Calculated properties

Task: estimate the PBEsol result for Mg3Zn3Te2Se4 (Cm).
Answer: average electronic part of the relative permittivity 6.486 and orientationally averaged refractive index in the long-wavelength limit 2.547

Q: What does PBEsol give for anatase-type SnO2 (I41/amd)?
A: The average electronic part of the relative permittivity is 4.190 and the orientationally averaged refractive index in the long-wavelength limit is 2.047.
As measured, SnO2 (P42/mnm) has an electronic permittivity of 4.05 (average over crystal directions). As measured, SnO2 (rutile, P42/mnm) has a refractive index of 2.006.